Relaxed structures from a DFT study of Co on Cd's site in CdS (P63mc)

They can include metastable forms and reference structures, such as a clean host or a free molecule. Learned potentials proposed many of the starting structures, and made any amorphous part.

A periodic cell (Cd23CoS24, charge +3), relaxed in HSE06:
48
Lattice="8.2872 0 -6.7361 -4.1436 7.1769 -6.7361 4.1436 7.1769 6.7361" pbc="T T T"
S 4.14 4.786 -7.591
S 2.058 8.387 -7.616
S 6.204 8.352 -7.618
Cd 2.069 5.989 -6.76
Cd 6.235 5.955 -6.771
Cd 4.142 9.584 -6.758
Cd 4.192 2.405 -6.734
Cd -2.075 5.993 -6.736
S 8.29 2.415 -4.411
S 4.13 2.393 -4.197
S -2.054 5.98 -4.195
S 2.039 5.974 -4.214
S 6.212 5.991 -4.233
S -0.009 9.569 -4.234
S 4.139 9.573 -4.22
S 8.31 9.567 -4.211
S 6.226 13.175 -4.232
Cd 6.228 1.224 -3.423
Cd 4.13 4.8 -3.399
Cd 8.281 4.779 -3.421
Cd -2.104 8.397 -3.429
Cd 2.054 8.366 -3.394
Cd 6.213 8.377 -3.393
Cd 4.141 11.968 -3.395
Cd 8.28 11.962 -3.395
Cd 2.053 1.193 -3.344
Cd -0.003 4.74 -3.345
S 4.135 4.775 -0.854
S 8.315 4.805 -0.877
S 6.265 8.379 -0.852
S 4.124 11.968 -0.851
S 1.903 1.251 -0.777
S -0.022 4.592 -0.774
S 2.058 8.322 -0.847
S 10.529 8.482 -0.792
S 0.004 11.948 -0.847
Cd 4.157 9.549 -0.05
Co 0.017 2.387 -0.011
Cd 4.11 2.381 -0.037
Cd 2.06 5.931 0.005
Cd 6.225 5.98 -0.02
Cd 10.39 6.025 -0.034
Cd 0.001 9.551 -0.021
S 2.076 5.998 2.54
S 6.216 5.994 2.521
S 4.153 9.566 2.49
Cd 4.151 4.781 3.343
Cd 2.099 8.387 3.374

A periodic cell (Cd23CoS24, charge +3), relaxed in DD-RSH-CAM:
48
Lattice="8.2872 0 -6.7361 -4.1436 7.1769 -6.7361 4.1436 7.1769 6.7361" pbc="T T T"
S 4.122 4.788 -7.595
S 6.221 8.324 -7.602
S 2.03 8.41 -7.623
Cd 6.239 5.903 -6.799
Cd 2.056 6.015 -6.765
Cd 4.144 9.55 -6.752
Cd 4.142 2.42 -6.712
Co 8.202 2.401 -6.709
Cd -2.145 6.049 -6.698
S 8.333 2.346 -4.45
S 6.245 5.952 -4.267
S 4.13 2.382 -4.176
S -2.049 5.961 -4.172
S 2.072 5.97 -4.221
S 0.026 9.578 -4.228
S 4.16 9.568 -4.212
S 8.306 9.551 -4.212
S 6.222 13.149 -4.241
Cd 6.226 1.18 -3.425
Cd 0.025 4.719 -3.416
Cd 4.157 4.796 -3.401
Cd 8.294 4.761 -3.42
Cd 6.227 8.343 -3.404
Cd -2.023 8.363 -3.398
Cd 2.081 8.36 -3.39
Cd 8.275 11.94 -3.393
Cd 0.026 11.958 -3.381
Cd 4.142 11.964 -3.377
Cd 2.014 1.24 -3.338
S 4.182 4.827 -0.865
S 8.297 4.776 -0.878
S 2.05 8.325 -0.853
S 6.242 8.395 -0.865
S 0.068 4.473 -0.809
S 10.526 8.489 -0.787
S 0.003 11.962 -0.846
S 4.078 12.043 -0.838
S 1.779 1.424 -0.711
Cd 4.128 9.594 -0.105
Cd 4.114 2.455 -0.023
Cd 2.103 5.939 0.011
Cd 6.251 6.009 0.008
Cd 10.368 5.979 -0.037
Cd -0.004 9.555 -0.018
S 4.136 9.55 2.442
S 2.085 5.974 2.546
S 6.23 6.028 2.558
Cd 2.096 8.381 3.339

A periodic cell (Cd23CoS24, charge +3, net moment 2 μB), relaxed in DD-RSH-CAM:
48
Lattice="8.2872 0 -6.7361 -4.1436 7.1769 -6.7361 4.1436 7.1769 6.7361" pbc="T T T"
S 4.114 4.796 -7.59
S 6.213 8.334 -7.612
S 2.062 8.402 -7.619
Cd 6.223 5.929 -6.791
Cd 2.055 6.013 -6.761
Cd 4.155 9.568 -6.759
Cd 4.155 2.429 -6.713
Cd -2.116 6.019 -6.714
S 8.292 2.354 -4.432
S 6.225 5.965 -4.254
S 4.125 2.388 -4.179
S -2.063 5.967 -4.191
S 2.064 5.971 -4.216
S 8.306 9.55 -4.209
S 0.006 9.583 -4.229
S 4.149 9.565 -4.211
S 6.22 13.144 -4.234
Cd 2.033 1.223 -3.351
Cd 6.214 1.178 -3.426
Cd 0.008 4.741 -3.394
Cd 4.149 4.791 -3.393
Cd 8.287 4.756 -3.433
Cd 6.224 8.347 -3.402
Cd -2.057 8.37 -3.416
Cd 2.063 8.363 -3.396
Cd 8.279 11.94 -3.39
Cd 4.147 11.964 -3.388
S 8.314 4.795 -0.887
S 2.046 8.324 -0.854
S 6.25 8.396 -0.855
S 1.9 1.326 -0.753
S 0.013 4.555 -0.81
S 4.16 4.808 -0.849
S 10.517 8.509 -0.759
S 0.005 11.959 -0.844
S 4.098 12.002 -0.846
Cd 4.128 9.573 -0.079
Co -0.005 2.394 -0.007
Cd 4.136 2.423 -0.029
Cd 2.076 5.938 0.015
Cd 6.245 5.997 -0.014
Cd 10.38 6.007 -0.033
Cd -0.008 9.553 -0.02
S 6.224 6.01 2.535
S 4.141 9.56 2.47
S 2.076 5.988 2.554
Cd 4.159 4.788 3.354
Cd 2.1 8.388 3.377

A periodic cell (Cd23CoS24, charge +2, net moment 5 μB), relaxed in DD-RSH-CAM:
48
Lattice="8.2872 0 -6.7361 -4.1436 7.1769 -6.7361 4.1436 7.1769 6.7361" pbc="T T T"
S 4.139 4.778 -7.58
S 6.207 8.349 -7.612
S 2.043 8.378 -7.601
Cd 6.218 5.946 -6.76
Cd 6.231 13.149 -6.755
Cd 4.177 2.404 -6.706
Co 8.285 2.394 -6.728
Cd -2.11 5.995 -6.711
Cd 2.063 5.988 -6.737
Cd 4.131 9.557 -6.74
S 8.26 2.408 -4.404
S 4.133 2.398 -4.18
S -2.058 5.977 -4.173
S 2.059 5.984 -4.196
S 6.211 5.993 -4.232
S -0.012 9.574 -4.235
S 4.145 9.571 -4.203
S 8.315 9.554 -4.188
S 6.221 13.153 -4.222
Cd 6.206 1.19 -3.402
Cd 0.014 4.752 -3.351
Cd 4.135 4.8 -3.372
Cd 8.271 4.796 -3.406
Cd -2.081 8.388 -3.417
Cd 2.055 8.375 -3.376
Cd 6.214 8.373 -3.37
Cd 0.012 11.954 -3.373
Cd 4.14 11.969 -3.374
Cd 8.276 11.952 -3.377
S 8.311 4.77 -0.87
S 1.879 1.291 -0.784
S 4.159 4.802 -0.837
S 2.068 8.335 -0.838
S 6.259 8.383 -0.837
S 0.006 11.931 -0.831
S 4.109 12 -0.837
S 0.032 4.587 -0.749
S 10.542 8.449 -0.744
Cd 4.149 9.573 -0.053
Cd 4.117 2.413 -0.034
Cd 2.093 5.955 0.035
Cd 6.242 5.98 -0.004
Cd 0.001 9.534 0
S 6.219 5.999 2.538
S 4.144 9.579 2.497
S 2.081 5.994 2.573
Cd 2.112 8.389 3.39
Cd 6.187 8.386 3.367

A periodic cell (Cd23CoS24, charge +2, net moment 1 μB), relaxed in DD-RSH-CAM:
48
Lattice="8.2872 0 -6.7361 -4.1436 7.1769 -6.7361 4.1436 7.1769 6.7361" pbc="T T T"
S 4.134 4.782 -7.572
S 2.051 8.384 -7.602
S 6.207 8.351 -7.6
Cd 6.232 5.949 -6.766
Cd 4.19 2.396 -6.72
Cd -2.097 6.007 -6.725
Cd 2.063 5.99 -6.741
Cd 8.283 9.537 -6.736
Cd 4.141 9.561 -6.746
S 8.285 2.396 -4.35
S 4.127 2.391 -4.179
S -2.06 5.977 -4.182
S 2.055 5.976 -4.197
S 6.216 5.989 -4.224
S -0.007 9.572 -4.226
S 4.139 9.573 -4.208
S 8.306 9.555 -4.191
S 6.218 13.156 -4.219
Cd 6.232 1.202 -3.409
Cd 4.142 4.8 -3.378
Cd 8.278 4.768 -3.411
Cd -2.094 8.389 -3.407
Cd 2.061 8.371 -3.377
Cd 6.215 8.375 -3.375
Cd 0.007 11.956 -3.37
Cd 4.139 11.966 -3.373
Cd 8.283 11.953 -3.377
Cd 2.043 1.205 -3.335
Cd 0.003 4.762 -3.333
S 8.306 4.785 -0.865
S 1.944 1.253 -0.778
S 0.004 4.645 -0.778
S 4.154 4.794 -0.837
S 2.067 8.336 -0.835
S 6.256 8.382 -0.834
S 10.483 8.444 -0.78
S 0.007 11.936 -0.83
S 4.12 11.984 -0.832
Cd 4.149 9.569 -0.051
Co 0.003 2.393 -0.001
Cd 4.108 2.393 -0.035
Cd 2.06 5.945 0.016
Cd 6.24 5.984 -0.005
Cd 10.379 5.999 -0.029
S 6.216 5.999 2.538
S 4.145 9.577 2.499
S 2.077 5.997 2.559
Cd 2.1 8.391 3.401

A periodic cell (Cd23CoS24, charge +1, net moment 4 μB), relaxed in DD-RSH-CAM with forces of up to 0.11 eV/Å left:
48
Lattice="8.2872 0 -6.7361 -4.1436 7.1769 -6.7361 4.1436 7.1769 6.7361" pbc="T T T"
Cd 4.141 4.784 -10.099
S 4.124 4.782 -7.566
S 2.057 8.379 -7.6
S 6.208 8.352 -7.598
Cd 6.236 5.949 -6.763
Cd 4.138 9.571 -6.759
Cd 4.195 2.382 -6.734
Co 8.285 2.391 -6.734
Cd -2.09 6.017 -6.728
Cd 2.059 5.997 -6.737
Cd 8.281 9.549 -6.743
S 8.299 2.4 -4.335
S 4.131 2.389 -4.195
S -2.056 5.973 -4.189
S 2.058 5.977 -4.2
S 6.209 5.986 -4.219
S 0.009 9.573 -4.216
S 4.149 9.571 -4.21
S 8.304 9.568 -4.201
S 6.226 13.159 -4.224
Cd 6.239 1.213 -3.415
Cd 4.136 4.782 -3.365
Cd 8.283 4.759 -3.413
Cd -2.091 8.393 -3.417
Cd 2.07 8.369 -3.365
Cd 6.222 8.368 -3.366
Cd 4.153 11.969 -3.377
Cd 2.053 1.206 -3.329
Cd 0 4.758 -3.322
Cd 10.38 8.387 -3.327
S 8.308 4.784 -0.865
S 1.944 1.242 -0.783
S -0.015 4.65 -0.78
S 4.149 4.786 -0.826
S 2.065 8.341 -0.827
S 6.236 8.385 -0.832
S 10.475 8.445 -0.799
S 0.002 11.948 -0.831
S 4.12 11.974 -0.836
Cd 4.103 2.376 -0.03
Cd 2.044 5.93 0.005
Cd 6.233 5.98 -0.012
Cd 10.37 6.028 -0.039
Cd 4.145 9.563 -0.027
S 2.077 5.998 2.546
S 6.223 5.996 2.535
S 4.15 9.574 2.511
Cd 4.149 4.788 3.367

A periodic cell (Cd23CoS24, net moment 3 μB), relaxed in DD-RSH-CAM:
48
Lattice="8.2872 0 -6.7361 -4.1436 7.1769 -6.7361 4.1436 7.1769 6.7361" pbc="T T T"
S 4.121 4.777 -7.574
S 2.051 8.381 -7.59
S 6.203 8.352 -7.592
Cd 6.221 5.944 -6.768
Cd 4.172 2.387 -6.724
Co 8.282 2.388 -6.731
Cd -2.1 6 -6.723
Cd 2.052 5.983 -6.744
Cd 4.136 9.563 -6.734
S 8.293 2.398 -4.331
S 4.137 2.391 -4.179
S -2.054 5.977 -4.179
S 2.062 5.98 -4.2
S 6.219 5.984 -4.221
S 0.007 9.575 -4.219
S 4.152 9.575 -4.197
S 8.308 9.563 -4.201
S 6.224 13.162 -4.221
Cd 6.243 1.208 -3.402
Cd 4.148 4.797 -3.381
Cd 8.29 4.769 -3.402
Cd -2.082 8.391 -3.403
Cd 2.073 8.374 -3.378
Cd 6.232 8.372 -3.38
Cd 4.152 11.978 -3.379
Cd 8.289 11.96 -3.381
Cd 2.054 1.21 -3.335
Cd 0.011 4.761 -3.336
S 8.298 4.783 -0.855
S 1.946 1.249 -0.782
S -0.002 4.646 -0.784
S 4.147 4.791 -0.838
S 2.06 8.333 -0.84
S 6.239 8.377 -0.842
S 10.467 8.442 -0.784
S -0.001 11.942 -0.837
S 4.113 11.976 -0.84
Cd 4.101 2.389 -0.029
Cd 2.051 5.94 0.013
Cd 6.222 5.982 -0.007
Cd 10.372 6.004 -0.032
Cd -0.006 9.546 -0.008
Cd 4.138 9.562 -0.04
S 6.223 6.001 2.537
S 4.151 9.573 2.499
S 2.08 5.998 2.557
Cd 4.159 4.785 3.357
Cd 2.103 8.394 3.398

A periodic cell (Cd23CoS24, charge -1, net moment 2 μB), relaxed in DD-RSH-CAM:
48
Lattice="8.2872 0 -6.7361 -4.1436 7.1769 -6.7361 4.1436 7.1769 6.7361" pbc="T T T"
Cd 6.147 8.413 -10.155
Cd 4.146 4.793 -10.117
S 4.125 4.779 -7.571
S 2.062 8.379 -7.592
S 6.2 8.366 -7.592
Cd 2.054 5.983 -6.751
Cd 6.239 5.95 -6.771
Cd 4.214 2.368 -6.744
Cd -2.084 6 -6.737
Cd 4.136 9.575 -6.748
Cd 8.276 9.553 -6.747
S 8.284 2.402 -4.364
S 4.136 2.389 -4.193
S -2.056 5.982 -4.19
S 2.055 5.974 -4.203
S 6.217 5.984 -4.211
S -0.005 9.567 -4.216
S 4.146 9.57 -4.201
S 8.31 9.565 -4.201
S 6.219 13.169 -4.22
Cd 6.278 1.239 -3.422
Cd 8.288 4.719 -3.413
Cd 4.144 4.787 -3.377
Cd 2.061 8.37 -3.375
Cd 6.233 8.372 -3.372
Cd 4.151 11.978 -3.381
Cd 2.068 1.199 -3.315
Cd -0.004 4.772 -3.285
Cd 10.384 8.389 -3.27
S 2.001 1.201 -0.8
S -0.027 4.668 -0.773
S 4.122 4.784 -0.829
S 8.3 4.795 -0.85
S 2.065 8.343 -0.833
S 6.235 8.377 -0.83
S 10.489 8.466 -0.761
S 4.127 11.946 -0.839
S -0.009 11.951 -0.833
Co 0.085 2.389 -0.053
Cd 4.091 2.361 -0.038
Cd 1.999 5.931 0.005
Cd 6.212 5.971 -0.021
Cd 10.367 6.067 -0.046
Cd 4.141 9.548 0
S 6.213 5.988 2.526
S 4.15 9.573 2.531
S 2.065 6.007 2.554
Cd 4.136 4.784 3.356

A periodic cell (Cd23CoS24, charge -1, net moment 2 μB), relaxed in DD-RSH-CAM:
48
Lattice="8.2872 0 -6.7361 -4.1436 7.1769 -6.7361 4.1436 7.1769 6.7361" pbc="T T T"
S 4.13 4.775 -7.573
S 2.051 8.38 -7.597
S 6.206 8.352 -7.597
Cd 6.221 5.95 -6.759
Cd 4.176 2.385 -6.73
Cd -2.096 5.995 -6.729
Cd 2.056 5.983 -6.747
Cd 4.137 9.564 -6.74
Cd 8.276 9.552 -6.741
S 8.295 2.399 -4.354
S 4.144 2.392 -4.188
S -2.053 5.979 -4.186
S 2.059 5.984 -4.203
S 6.219 5.981 -4.216
S 0.004 9.572 -4.218
S 4.151 9.573 -4.202
S 8.308 9.566 -4.196
S 6.223 13.166 -4.221
Cd 6.249 1.214 -3.408
Cd 4.141 4.796 -3.378
Cd 8.29 4.763 -3.405
Cd -2.088 8.393 -3.406
Cd 2.073 8.377 -3.37
Cd 6.228 8.374 -3.372
Cd 4.152 11.973 -3.375
Cd 8.289 11.965 -3.38
Cd 2.065 1.206 -3.341
Cd 0.008 4.768 -3.334
S 8.297 4.783 -0.859
S 1.952 1.245 -0.788
S -0.008 4.642 -0.784
S 4.133 4.785 -0.836
S 2.059 8.336 -0.828
S 6.238 8.372 -0.831
S 10.477 8.447 -0.779
S -0.007 11.949 -0.836
S 4.117 11.971 -0.834
Co 0.013 2.387 -0.013
Cd 4.107 2.383 -0.026
Cd 2.04 5.943 0.013
Cd 6.215 5.971 -0.01
Cd 10.365 6.01 -0.029
Cd 4.14 9.558 -0.022
S 6.222 5.998 2.537
S 4.154 9.573 2.514
S 2.076 6.003 2.553
Cd 4.152 4.786 3.357
Cd 2.1 8.394 3.406
